{"compound": "rhombohedral Al₅N₂AsSb₂", "space_group": "No. 160", "method": "PBEsol", "cell volume per atom [Å3/atom]": 17.9}
{"compound": "tetragonal SbSO", "space_group": "No. 139", "system": "-1% uniaxial deformation along [110]", "method": "HSE06", "wavenumber of the lowest-lying optical phonon at the Brillouin zone centre (negative if imaginary) [cm⁻¹]": -108.5}
{"compound": "trigonal RhMgKCl₆", "space_group": "No. 149", "method": "BEEF-vdW", "G_H [GPa]": 10.37, "isotropic Young's modulus in the Voigt–Reuss–Hill (VRH) scheme [GPa]": 26.78, "C11 [GPa]": 48.13, "C12 [GPa]": 19.18, "C13 [GPa]": 13.67}
{"compound": "chalcopyrite InCuS₂", "space_group": "No. 122", "system": "biaxially strained by -2% in the (100) plane", "method": "PBEsol", "elastic strain energy [meV per atom]": 3.995, "⟨σ_∥⟩ (tension positive) [GPa]": -1.560}
{"compound": "monoclinic BaCO₃", "method": "r2SCAN", "remark": "without LO-TO splitting", "highest Γ-point phonon frequency [cm⁻¹]": 1442, "experiment": "BaCO3 (Pnma): highest zone-centre phonon 1520 cm⁻¹ (unpolarised Raman)"}
{"compound": "monoclinic ordered Mg₀.₅Hg₀.₅MnTe₂", "space_group": "No. 6", "method": "PET-OMat-S (machine-learned potential)", "remark": "not the ground state", "wavenumber of the lowest-lying optical phonon at the Brillouin zone centre (negative if imaginary) [cm⁻¹]": 23.37}
{"compound": "monoclinic AgYGe₂S₄", "space_group": "No. 10", "method": "PBEsol", "remark": "without LO-TO splitting", "highest Γ-point phonon frequency [cm⁻¹]": 293}
{"compound": "In2SnTeO8", "space_group": "Cmmm", "method": "mBJ", "calculated energy gap [eV]": 2.67}